DFT results

When ordered WGe$_{0.5}$Si$_{1.5}$ (space group Imma, No. 74) (at 3 GPa) is calculated with DFT-PBE, the longest distance from W to its first shell of neighbours is 2.706 Å and the change in volume is -1.405 %. We ran CHGNet 0.3.0 (machine-learned potential) on a sheet of InS (-1% biaxial strain in its plane) and found that its energy relative to the unstrained cell is 0.581 meV/atom and its mean in-plane stress, positive in tension is -0.173 N/m. When rock-salt CdTe (space group Fm-3m) is calculated with WC, the volume is 26.9 Å³/atom. As measured, CdTe (F-43m) has a volume of 34.01 Å³/atom (diffraction). We ran PW91 on MgAl2ZrO6 (space group P4/mmm) (remark: doubtful) and found that its hole mass (harmonic mean over directions) is 1.727 m_e. When a sheet of WNbS$_4$ (+2% biaxial strain in its plane) is calculated with GFN1-xTB (tight binding), the density of states within about 0.2 eV of the Fermi level is 0.869 states/eV per atom, the energy relative to the unstrained cell is 7.963 meV/atom and the mean in-plane stress, positive in tension is 1.840 N/m. When VNb$_3$C$_2$N$_2$ (space group Cm, No. 8) (-1% uniaxial strain along [001]) is calculated with DFT-PBEsol, the calculated band gap is 0.00 eV. When GaSr$_2$SbO$_6$ (space group P4/mmm, No. 123) is calculated with MACE-MPA-0 (machine-learned potential), the shear modulus (Hill average) is 85.96 GPa, the Young's modulus (Hill average) is 213.5 GPa, the elastic constant C11 is 281.7 GPa, the elastic constant C12 is 83.43 GPa, the elastic constant C13 is 80.72 GPa and the elastic constant C33 is 203.2 GPa. When baddeleyite TiO$_2$ (at 12 GPa) is calculated with PET-MAD-S 1.6 (machine-learned potential), the volume is 9.1 Å³/atom. When TiO2 (P21/c) at ambient pressure is measured, the volume is 8.68 Å³/atom (diffraction). When ordered W$_{0.75}$Mo$_{0.25}$O$_3$ (space group I4mm, No. 107) (-0.8% uniaxial strain along [001]) is calculated with DFT-PBEsol, the volume is 13.9 Å³/atom. We ran r2SCAN+rVV10 on GaHg$_2$ (space group P$\bar{6}$2m, No. 189) (on the lattice of Ag2Ga) and found that its density of states within about 0.2 eV of the Fermi level is 0.316 states/eV per atom. When Ta$_2$S$_5$ (space group I4/mmm, No. 139) is calculated with DFT-PBE, the formation energy is -0.51 eV/atom. We ran DFT-PBE on cuprite-type Ag$_2$O and found that its volume is 18.5 Å³/atom. In experiments on it, the volume is 17.98 Å³/atom (diffraction). When NiCo$_2$Si$_6$ (space group P$\bar{3}$m1, No. 164) (-1.5% biaxial strain in the (0001) plane) is calculated with DFT-PBEsol (remark: doubtful), the energy relative to the unstrained cell is 6.253 meV/atom. When ordered In$_{0.25}$Ga$_{0.25}$Al$_{0.5}$P (space group Pm, No. 6) (+1.5% uniaxial strain along [010], other dimensions held) is calculated with DFT-r2SCAN, the hole mass (harmonic mean over directions) is 0.420 m_e, the energy relative to the unstrained cell is 2.202 meV/atom and the uniaxial stress, positive in tension is 2.205 GPa. When Ga$_3$GdB$_3$ (space group R3m, No. 160) is calculated with DFT-PBEsol, the volume is 16.9 Å³/atom. When cubic ZrO2 (space group Fm-3m) is calculated with MACE-MPA-0 (machine-learned potential), the bulk modulus is 231 GPa. Measurements on ZrO2 (cubic, Fm-3m) find a bulk modulus of 239 GPa (film, nanostructure, nanocrystalline, 5-10 nm grains, stabilizer-free, derived from indentation, nanoindentation). We ran DFT-HSE06 on Ga$_2$AlLi$_3$S$_3$Se$_3$ (space group Cm, No. 8) and found that its calculated band gap is 1.61 eV. When zinc-blende GaN (space group F-43m) (-1.5% uniaxial strain along [111]) is calculated with Tersoff (force field), the volume is 11.3 Å³/atom. As measured, unstrained GaN (P63mc) has a volume of 11.52 Å³/atom (diffraction). When face-centered cubic Ir is calculated with DFT (LDA), the volume is 13.8 Å³/atom. When it is measured, the volume is 14.15 Å³/atom (diffraction). When PbSi4C3Ge2 (space group P3m1) is calculated with MACE-MPA-0 (machine-learned potential), the lowest optical phonon at the zone centre (negative if imaginary) is 16.49 cm⁻¹. When MoTiN$_2$ (space group P$\bar{3}$m1, No. 164) is calculated with DFT-PBE, the formation energy is -0.99 eV/atom. We ran DFT-PBEsol on cubic Ti$_2$C (-1.6% biaxial strain in the (110) plane) and found that its density of states within about 0.4 eV of the Fermi level is 0.530 states/eV per atom, its energy relative to the unstrained cell is 6.970 meV/atom and its mean in-plane stress, positive in tension is -5.299 GPa. When ordered Sn$_{0.4}$Si$_{0.6}$ (space group Cm, No. 8) (-1% biaxial strain in the (001) plane) is calculated with GFN1-xTB (tight binding), the energy relative to the unstrained cell is 1.765 meV/atom and the mean in-plane stress, positive in tension is -1.043 GPa. When Ca$_2$P (space group R$\bar{3}$m, No. 166) (-1.5% biaxial strain in the (0001) plane, other dimensions held) is calculated with r2SCAN+D3(BJ), the mean distance to the nearest neighbour is 2.802 Å, the shortest distance from P to its first shell of neighbours is 2.802 Å and the longest distance from P to its first shell of neighbours is 2.802 Å. When ordered MgSn$_{0.5}$Si$_{0.5}$N$_2$ (space group I$\bar{4}$, No. 82) (-1% biaxial strain in the (001) plane) is calculated with DFT-PBEsol, the strain normal to the (001) plane is 1.383 %. We ran rigid-ion Morse (force field) on GeSi$_2$O$_6$ (space group C2, No. 5) (+1.2% biaxial strain in the (001) plane) and found that its volume is 14.1 Å³/atom. When ordered W$_{0.75}$Mo$_{0.25}$Te$_{0.25}$Se$_{1.75}$ (space group Pm, No. 6) (+3% biaxial strain in the (001) plane, other dimensions held) is calculated with PBE+D3(BJ), the energy relative to the unstrained cell is 25.26 meV/atom and the mean in-plane stress, positive in tension is 5.808 GPa. When BiBe$_2$I (space group P3m1, No. 156) is calculated with DFT (LDA) (remark: doubtful: the gap is so narrow that the bands may be inverted), the hole mass (harmonic mean over directions) is 0.283 m_e. We ran MACE-MPA-0 (machine-learned potential) on Fe2PtCo (space group Pmmm) and found that its formation energy is -0.10 eV/atom. We ran DFT-PBEsol on ordered Ga$_{0.8}$Al$_{0.2}$N (space group I$\bar{4}$, No. 82) and found that its electron effective mass is 0.20 m_e. When YInSi2O7 (space group C2) (-2% uniaxial strain along [001]) is calculated with DFT-PBE, the longest distance from In to its first shell of neighbours is 2.217 Å and the mean transverse strain is 0.673 %. When Zn2HfSnO6 (space group R3) (+2% biaxial strain in the (0001) plane) is calculated with DFT-PBEsol, the energy relative to the unstrained cell is 9.380 meV/atom.